Computed values

## trigonal AgBiZnF6 (P-31c)
HSE06 results
electronic contribution to the dielectric constant: 2.61
refraction index: 1.62
linear birefringence: 0.093
normal-incidence reflectivity from ε_∞: 0.055
electronic part of the polarisability (α_el): 11.5 Å³ per formula unit

## monoclinic La4Ti5Si4O22 (C2/m)
r2SCAN+U and PBEsol+U results
electronic contribution to the dielectric constant: 4.64
ε_ion: 18.9
refraction index: 2.15
linear birefringence: 0.190
normal-incidence reflectivity from ε_∞: 0.134
electronic part of the polarisability (α_el): 55.9 Å³ per formula unit

## K2NiF4-type Ca2SiO4
HSE06 results
electronic contribution to the dielectric constant: 3.36
refraction index: 1.83
linear birefringence: 0.001
normal-incidence reflectivity from ε_∞: 0.087
electronic part of the polarisability (α_el): 7.79 Å³ per formula unit
experiment: Ca2SiO4 (larnite): refractive index = 1.715 (at 589 nm, single tabulated value); Ca2SiO4 (larnite, P21/c): size of the birefringence = 0.023 (at 589 nm)

## 3R-WSe2
HSE06 results
electronic contribution to the dielectric constant: 11.4
refraction index: 3.37
linear birefringence: 1.279
normal-incidence reflectivity from ε_∞: 0.294
electronic part of the polarisability (α_el): 11.5 Å³ per formula unit
experiment: WSe2 (P63/mmc): refractive index = 4.5; WSe2 (layered, uniaxial, P63/mmc): size of the birefringence = 1.34 (at 1550 nm, optically negative, spectroscopic ellipsometry)